Simulation summary

Compound, Space group, System, Theory, Remark, Result, observed
Ti2WTa2C5, R3m, "neutral C interstitial, 40-atom cell, from the pure elements", HSE06, doubtful: it includes the strain energy of another functional's geometry, defect formation energy 5.01 eV, -
Ga8PAs7, Fmm2, "P_As^{0} (site 1 of 3), 32-atom cell, from the pure elements", HSE06, doubtful: it includes the strain energy of another functional's geometry, defect formation energy -0.04 eV, -
Co3Pt5, Cmmm, "neutral Co vacancy (next to 2 Co and 10 Pt), 32-atom cell", r2SCAN, doubtful, density of states within about 0.4 eV of the Fermi level 0.806 states/eV per atom; spin polarisation near the Fermi level -38.47 %; net spin moment of the cell 31.03 μB, -
NiRb2Br5(100) slab, I4mm, 18.6 Å film, r²SCAN+rVV10, -, net moment 0.12 μB per atom, -
Al4Ga3InCa2, P-4m2, "V_Ga^{0} (4-fold site), 40-atom cell", TASK, -, density of states within about 0.4 eV of the Fermi level 0.206 states/eV per atom, -
MgIr2Sn2, P-3m1, -, HSE06, -, density of states within about 0.2 eV of the Fermi level 0.318 states/eV per atom, -
BiSrCsBr6(11-20) slab, P312, 11.5 Å film, HISS, -, electron affinity 3.57 eV, -
In3Zn2, P63/mmc, "Cd_In (10-fold site), 1 in 18", PET-OMat-S (machine-learned potential), -, substitution energy 0.04 eV, -
ScInAl6N8, C2/m, "P substituting for N (site 3 of 4), 12.5% P", r2SCAN, -, mean distance from the doped site to its 6 nearest neighbours 2.766 Å; change in volume per atom 30.02 %, -
alpha-germanium nitride, -, "Cu_Ge (site 2 of 2), 1 in 12", LDA, doubtful: it includes the strain energy of another functional's geometry, substitution energy 5.07 eV, -
Cu2YLaO4(11-20) slab, P-3m1, 9.2 Å film, HSE06, -, surface energy 0.80 J/m², -
CaY2Ag6, P6/mmm, "(10-10) surface, 7.0 Å film", r2SCAN, -, density of states within about 0.2 eV of the Fermi level 0.512 states/eV per atom, -
Rb2MgHF3, Immm, "(100) surface, 10.1 Å film", PBEsol, -, ionization potential 4.61 eV, -
Ni5GeAs, P4/mmm, "V_Ni^{0} (10-fold site), 28-atom cell", HSEsol, -, density of states within about 0.4 eV of the Fermi level 0.373 states/eV per atom, -
Cd3O2Cl2(001) slab, P21/c, 8.9 Å film, PBEsol, -, ionization potential 6.50 eV, -
CoNbTe2, P3m1, "V_Co^{0}, 36-atom cell, from the pure elements", rVV10, -, defect formation energy 1.11 eV, -
Cd2ZnS2Te, Imm2, "(100) surface, 8.3 Å film", sX-LDA, -, computed band gap 1.98 eV, -
InAgNi2, P-3m1, "Ge_In (6-fold site), 1 in 9", PBEsol, -, substitution energy -0.61 eV, -
Ni2HfSi2, I4/mmm, "Pb_Ni, 25% Pb", r²SCAN+SOC, -, density of states within about 0.4 eV of the Fermi level 0.326 states/eV per atom, -
Ru2MoV5C2N2, C2, -, r2SCAN, -, volume 10.9 Å³ per atom, -
Cu8CaAs4, I4/m, "V_Cu^{0} (11-fold site), 26-atom cell", PBEsol, doubtful: it relaxed to a cell whose proportions differ from the given one's by over 8%, density of states within about 0.4 eV of the Fermi level 0.356 states/eV per atom, -
Co2RbSe2, I4/mmm, -, HSE06, -, density of states within about 0.2 eV of the Fermi level 0.260 states/eV per atom; spin polarisation near the Fermi level -37.03 %; largest spin moment on one atom 2.259 μB, "ordered moment 0.59 μB (single crystal, for Co, SQUID-VSM magnetisation)"
GaIn6As2Sb5, R3m, -, r²SCANh, -, computed gap between filled and empty levels 0.094 eV, -
AlRu4Ti5, P4/mmm, -, r²SCAN+D3(BJ), -, density of states within about 0.4 eV of the Fermi level 0.542 states/eV per atom, -
CuY3O6, P-1, "Er_Y (6-fold site), 1 in 9", HSE06, -, computed gap between filled and empty levels 2.088 eV; net spin moment of the cell 3 μB; largest spin moment on one atom 2.951 μB, -
NbTe4 (niobium tetratelluride), C2/c, "Ge_Nb, 1 in 6", vdW-DF2, doubtful, substitution energy 2.00 eV, -
tugtupite (AlBeNa4Si4O12Cl), -, "Si_i^{0}, 46-atom cell", HSE06, -, computed widest gap near the Fermi level 2.847 eV; computed gap between filled and empty levels 2.538 eV; net spin moment of the cell 2 μB; largest spin moment on one atom 0.560 μB, -
Sn3Ca4GeN8, R-3m, "He_i^{0}, 32-atom cell, from the pure elements", r2SCAN, -, defect formation energy 2.14 eV, -
MgHfAs2, R3m, "(11-20) surface, 9.5 Å film", r²SCAN+SOC, -, work function 4.49 eV, -
Tl2CsH3F6, C2/m, -, HSE06, doubtful, hole mass (harmonic mean over directions) 2.521 m_e, -
Sc2Zn2Sn, P4/mbm, "(100) surface, 10.2 Å film", PBEsol, -, surface energy 1.34 J/m², -
zinc-blende magnesium selenide, -, "Sn_Mg, 1 in 27", SG4, -, substitution energy 2.50 eV, -